First-principles data

PBE run on CrNbS2O10 (space group P4) finished: largest single-site spin moment (m_max) = 2.427 μ_B
PBE+U run on K2CrTa5O15 (space group Cmmm) finished: largest single-site spin moment (m_max) = 3.220 μ_B
PBEsol run on BiCoO2S (space group Pmm2) finished: largest single-site spin moment (m_max) = 1.857 μ_B
HSE06 run on cubic SrRuO3 (space group Pm-3m) finished: largest single-site spin moment (m_max) = 1.113 μ_B; vs measured: SrRuO3 (Pnma): ordered moment = 1.4 μB (for Ru, neutron powder diffraction)
PBEsol run on MnP2FeO6 (space group R3) finished: largest single-site spin moment (m_max) = 4.225 μ_B
PBE+U run on BaCo2Ge2O8 (space group P1) finished: largest single-site spin moment (m_max) = 3.040 μ_B
r2SCAN run on Co2Al2O5 (space group P63/mmc) finished: largest single-site spin moment (m_max) = 2.610 μ_B
PBE+U run on KCoHfF7 (space group Cmcm) finished: largest single-site spin moment (m_max) = 2.800 μ_B
LDA run on Ba2ZrMoO6 (space group Fm-3m), -3.6% uniaxial strain along [111] (remark: doubtful) finished: largest single-site spin moment (m_max) = 0.001 μ_B
r2SCAN run on VMn6SbO12 (space group C2/m) finished: largest single-site spin moment (m_max) = 3.920 μ_B
PBE run on La4VAl15 (space group R-3m) finished: largest single-site spin moment (m_max) = 1.630 μ_B
r2SCAN run on CdCo2GeO5 (space group P4/nmm) finished: largest single-site spin moment (m_max) = 2.690 μ_B
HSE06 run on infinite-layer CaCoO2 (space group P4/mmm), [100] axis strained uniaxially by +2% finished: largest single-site spin moment (m_max) = 2.427 μ_B
PBEsol run on VO2 (space group Pnma) finished: largest single-site spin moment (m_max) = 1.017 μ_B
r2SCAN run on Ag2Ti8CrO19 (space group C2/m) finished: largest single-site spin moment (m_max) = 2.430 μ_B
rSCAN run on westerveldite (FeAs) finished: largest single-site spin moment (m_max) = 1.844 μ_B; vs measured: ordered moment = 0.5 μB (for Fe, taking the order as a simple spiral, at 4 K, by neutron diffraction, on a powder)
PBE+U run on Mn2ZnGe2O7 (space group P-421m) finished: largest single-site spin moment (m_max) = 4.660 μ_B
PBE+U run on Ba2CoReO6 (space group I4/mmm), constrained to the Sr2CoReO6 lattice finished: largest single-site spin moment (m_max) = 2.751 μ_B
PBE run on Fe3Cu7Sn3 (space group P63) finished: largest single-site spin moment (m_max) = 2.450 μ_B
r2SCAN run on NaVSe2O8 (space group C2/m) finished: largest single-site spin moment (m_max) = 1.820 μ_B
RPBE+U run on Na2NiTiO4 (space group P2/m), +1.5% biaxial strain in the (100) plane finished: largest single-site spin moment (m_max) = 1.796 μ_B
WC run on LiFeS2 (space group P-3m1) finished: largest single-site spin moment (m_max) = 0.888 μ_B
PBEsol run on rutile NiF2, under biaxial strain of +1.6% in the (001) plane finished: largest single-site spin moment (m_max) = 1.615 μ_B, energy relative to the unstrained structure = 2.512 meV atom⁻¹, direction-averaged in-plane stress σip (positive for tension) = 2.617 GPa; vs measured: unstrained NiF2 (rutile, P42/mnm): ordered moment = 2 μB (for Ni)
PBE run on ScBi2FeO6 (space group R3), under biaxial strain of +2% in the (0001) plane finished: largest single-site spin moment (m_max) = 3.921 μ_B, hole effective mass (harmonic mean over directions) = 3.379 m_e, energy relative to the unstrained structure = 8.864 meV atom⁻¹, direction-averaged in-plane stress σip (positive for tension) = 5.081 GPa